As measured, GaTe (P63/mmc) has a smallest direct gap of 1.45 eV (film, optical transmission). A two-dimensional crystal of GaTe (gallium telluride) (R3m) (1 layer) was studied in HSE06@PBE, where its calculated smallest direct gap equals 2.644 eV.
ordered ZnS₀.₆Se₀.₄(11-20) surface (R3m) (3.9 Å film) was studied in GGA-PBEsol, where its calculated smallest direct gap equals 2.804 eV.
HfSiO₄ (I4₁/amd) was studied in r2SCAN meta-GGA, where its calculated smallest direct gap equals 6.369 eV.
Within GGA-PBE, ordered Mg₀.₂₅Cd₀.₂₅Zn₀.₅S(11-20) surface (P3m1) (4.0 Å film) is found to have a calculated smallest direct gap of 2.864 eV.
Experiment gives bulk MgSiO3 (enstatite, Pbca) a band gap of 8.8 eV (300 K, normal-incidence specular reflectance). ilmenite-type MgSiO₃(0001) surface (4.6 Å film) was studied in PBEsol+D3, where its calculated smallest direct gap equals 3.503 eV.
A (110) slab of TlI (thallium iodide) (about 15 Å thick, with K for the outermost Tl) was studied in DFT-LDA, where its calculated smallest direct gap equals 2.205 eV.
The (11-20) surface of Ga2NP (P3m1) (7.0 Å film) was studied in GGA-PBE, where its calculated smallest direct gap equals 1.161 eV.
Within HSE06 hybrid DFT, Al₆As₅P(10-10) surface (P31m) (18.1 Å film) is found to have a calculated smallest direct gap of 2.352 eV.
ordered Sn₀.₂₅Si₀.₂₅Ge₀.₅ (I-42d) was studied in HSE06@PBE, where its calculated smallest direct gap equals 1.037 eV.
Within HSE06@PBE, the (010) surface of In2Al2PAs3 (Cm) (10.2 Å film) is found to have a calculated smallest direct gap of 1.828 eV.
Within PBE+D3(BJ), BiSbTe₃ (R3m) (remark: doubtful: the gap is so narrow that the bands may be crossed or inverted) is found to have a calculated smallest direct gap of 0.080 eV.
In experiments on Cd0.25Zn0.75O (alloy, P63mc), the band gap is 2.46 eV (film, near-band-edge luminescence). Within PBE0@PBE, ordered Cd₀.₂₅Zn₀.₇₅O(010) surface (Cm) (5.0 Å film) is found to have a calculated smallest direct gap of 3.638 eV.
As measured, bulk YNbO4 (monoclinic fergusonite, C2/c) has a band gap of 4.55 eV (powder, UV-vis diffuse reflectance). A (001) slab of YNbO₄ (yttrium niobium oxide) (P2/c) (13.1 Å film) was studied in PBE0@PBE, where its calculated smallest direct gap equals 6.295 eV.
Within HSE06@PBE, ordered Ga₀.₅Al₀.₅P₀.₇₅As₀.₂₅(010) surface (Cm) (3.9 Å film) is found to have a calculated smallest direct gap of 2.909 eV.
Within PBE+D3(BJ), a two-dimensional crystal of α-PtO₂ (P6₃mc) (1 layer) is found to have a calculated smallest direct gap of 2.138 eV.
As measured, bulk GaAs (F-43m) has a band gap of 1.43 eV (bulk). zincblende GaAs(110) surface (6.1 Å film) was studied in HSE06@PBE, where its calculated smallest direct gap equals 1.604 eV.
Within r2SCAN meta-GGA, GeSb₂Te₄ (R3m) is found to have a calculated smallest direct gap of 0.266 eV.
Within GGA-PBEsol, the (11-20) surface of SnGe3 (R3m) (4.2 Å film, hydrogen-capped) is found to have a calculated smallest direct gap of 1.946 eV.
Within GGA-PBEsol, YIn2N3 (Immm) is found to have a calculated smallest direct gap of 0.437 eV.
Measurements on SiO2 (P42/mnm) find an optical gap of 8.75 eV (single crystal, 290 K, optical absorption threshold). Within HSE06@PBE, orthorhombic tridymite (SiO₂) (C222₁) is found to have a calculated smallest direct gap of 7.428 eV.
Within GGA-PBE, Ge₂BiSbTe₅(010) surface (Cm) (9.3 Å film) (remark: doubtful: the gap is so narrow that the bands may be crossed or inverted) is found to have a calculated smallest direct gap of 0.119 eV.
AlGa₂P₂As (I-4m2) was studied in HSE06@PBE, where its calculated smallest direct gap equals 2.243 eV.
When bulk CdO (Fm-3m) is measured, the smallest direct gap is 2.2 eV. Within HSE06 hybrid DFT, the (001) surface of CdO (Fm-3m) (7.1 Å film) is found to have a calculated smallest direct gap of 2.429 eV.
Within HSE06 hybrid DFT, a (110) slab of TiSnS₄ (titanium tin sulfide) (Imma) (7.5 Å film) is found to have a calculated smallest direct gap of 1.400 eV.
In experiments on SnS2 (P-3m1), the smallest direct gap is 2.88 eV (optical measurement). 2H-SnS₂ (P-3m1) was studied in r2SCAN+D3(BJ), where its calculated smallest direct gap equals 2.196 eV.
Measurements on bulk SiC (3C, F-43m) find a smallest direct gap of 5.8 eV (X5v-X1c critical point transition, assigned with band calculation, reflectivity). The (110) surface of 3C-SiC (F-43m) (15.4 Å film, hydrogen-capped) was studied in GGA-PBE, where its calculated smallest direct gap equals 1.692 eV.
ordered Sn₀.₅Si₀.₅O₂(010) surface (Pc) (10.7 Å film) was studied in GGA-PBEsol, where its calculated smallest direct gap equals 2.869 eV.
Experiment gives bulk CdCl2 (R-3m) a band gap of 6.4 eV (single crystal, near-normal-incidence reflectance). A sheet of CdCl2 (R-3m) (3 layers) was studied in HSE06@PBE, where its calculated smallest direct gap equals 5.005 eV.
As measured, bulk SnO2 (P42/mnm) has a band gap of 3.5 eV (approximate). Within HSEsol, rutile SnO₂(100) surface (4.8 Å film) is found to have a calculated smallest direct gap of 3.418 eV.
Within HSE03, the (010) surface of SnGeTe2 (Cm) (8.6 Å film) is found to have a calculated smallest direct gap of 0.829 eV.
Within DFT-LDA, the (11-20) surface of Al2PAs (P3m1) (3.9 Å film) is found to have a calculated smallest direct gap of 2.175 eV.
A (11-20) slab of CaAlAs (calcium aluminum arsenide) (P3m1) (7.9 Å film) was studied in GGA-PBEsol, where its calculated smallest direct gap equals 0.546 eV.